{"compound": "ordered MoS0.5Se1.5", "space_group": "No. 156", "method": "PBE+D3(BJ)", "heat of formation [eV per atom]": -0.75}
{"compound": "high-temperature cubic Ni3Sn", "method": "PET-OMat-S (machine-learned potential)", "heat of formation [eV per atom]": -0.13, "experiment": "Ni3Sn (P63/mmc): formation enthalpy = -0.243 eV per atom"}
{"compound": "ordered MgS0.6Se0.4", "space_group": "No. 8", "method": "DFT (PBEsol)", "heat of formation [eV per atom]": -1.33}
{"compound": "LaPbAlHfO6", "space_group": "No. 216", "method": "DFT (PBE)", "heat of formation [eV per atom]": -2.88}
{"compound": "La2TiNbO7", "space_group": "Ama2", "method": "MACE-MPA-0 (machine-learned potential)", "heat of formation [eV per atom]": -3.26}
{"compound": "WHf3Se2Te6", "space_group": "No. 156", "method": "DFT (LDA)", "remark": "doubtful: it includes the strain energy of another functional's geometry", "heat of formation [eV per atom]": -0.57}
{"compound": "wurtzite Si0.5Ge0.5", "space_group": "No. 186", "method": "PET-OMat-S (machine-learned potential)", "heat of formation [eV per atom]": 0.03}
{"compound": "Cs4P3Br3", "space_group": "No. 8", "method": "DFT (PBE)", "heat of formation [eV per atom]": -1.01}
{"compound": "CsCrS2", "space_group": "No. 166", "method": "MACE-MPA-0 (machine-learned potential)", "heat of formation [eV per atom]": -0.82}
{"compound": "pyrochlore Lu2Zr2O7", "method": "DFT (PBEsol)", "heat of formation [eV per atom]": -3.47}
{"compound": "In2NS", "space_group": "R-3m", "method": "DFT (PBE)", "heat of formation [eV per atom]": 0.06}
{"compound": "LuCuPI", "space_group": "No. 156", "method": "DFT (PBEsol)", "heat of formation [eV per atom]": -0.63}